Calculated properties

## trigonal KLiCdS$_2$ (space group P3m1, no. 156)
DFT (PBEsol) results
volume: 22.6 Å³/atom

## monoclinic Cs$_2$MoO$_2$S$_2$ (space group C2/c, no. 15), -2.4% biaxial strain in the (001) plane
DFT (PBEsol) results
volume: 27.4 Å³/atom

## tetragonal HfTaAg (space group P4/nmm, no. 129)
DFT (PBEsol) results
volume: 18.4 Å³/atom

## zinc-blende ZnS, +1% uniaxial strain along [001]
vdW-DF3-opt1 results
volume: 19.3 Å³/atom
observed: unstrained ZnS (F-43m): volume 19.78 Å³/atom (diffraction)

## cubic Mg$_3$BeTe$_4$ (space group P-43m, no. 215)
r2SCANh results
volume: 30.5 Å³/atom

## HfSn3SSe7 (space group P3m1)
HSE06+D3(BJ) results
volume: 24.1 Å³/atom

## hexagonal TaW$_2$VP$_4$ (space group P-6m2, no. 187)
DFT (r2SCAN) results
volume: 14.5 Å³/atom

## trigonal GeBiSe$_3$ (space group P-31m, no. 162)
r2SCAN+D3(BJ) results
volume: 28.0 Å³/atom

## monoclinic HfSnS$_4$ (space group P2/m, no. 10)
PET-OMat-S+D3(BJ) (machine-learned potential) results
volume: 22.2 Å³/atom

## GaBAl4N6 (space group Cm)
DFT (r2SCAN) results
volume: 9.7 Å³/atom

## trigonal ordered Ga$_{0.875}$Al$_{0.125}$N (space group P3m1, no. 156)
GFN1-xTB (tight binding) results
volume: 12.9 Å³/atom

## tetragonal Pd$_3$Au (space group I4/mmm, no. 139), -2.25% biaxial strain in the (100) plane
hybrid DFT (HSE06) results
volume: 15.6 Å³/atom

## hexagonal BeZn$_2$STe$_2$ (space group P6$_3$mc, no. 186), +1.5% biaxial strain in the (11-20) plane
DFT (r2SCAN) results
volume: 24.0 Å³/atom

## tetragonal Ag$_2$CdZrS$_4$ (space group I-42m, no. 121)
hybrid DFT (HSE06) results
volume: 24.9 Å³/atom

## SrCoO6I (space group P312)
DFT (PBEsol) results
volume: 13.1 Å³/atom

## MgZnS2 (space group R3m)
PET-OMAD-S (machine-learned potential) results
volume: 20.8 Å³/atom

## tetragonal ordered CsO$_4$I$_{0.5}$Br$_{0.5}$ (space group I-4m2, no. 119)
DFT (LDA) results
volume: 18.3 Å³/atom

## 27R-silicon carbide, -0.8% biaxial strain in the (0001) plane
EDIP (force field) results
volume: 10.3 Å³/atom
observed: unstrained SiC (27-layer polytype, R3m): volume 10.34 Å³/atom (diffraction)

## ZrTi2CuIn2 (space group I4/mmm)
hybrid DFT (HSE06) results
volume: 18.4 Å³/atom

## rhombohedral TeSe$_3$ (space group R-3c, no. 167)
HSE12 results
volume: 24.1 Å³/atom

## orthorhombic TaVNb$_2$W$_2$C$_6$ (space group Amm2, no. 38)
r2SCAN+rVV10 results
volume: 10.5 Å³/atom

## orthorhombic ordered Rb$_{0.6}$Na$_{0.2}$Li$_{0.2}$I (space group Imm2, no. 44)
DFT (PBEsol) results
volume: 38.6 Å³/atom

## monoclinic Sr$_4$SnPbO$_8$ (space group C2/m, no. 12)
DFT (PBEsol) results
volume: 15.4 Å³/atom

## chalcopyrite cadmium tin arsenide, -1.5% biaxial strain in the (100) plane
HISS results
volume: 27.4 Å³/atom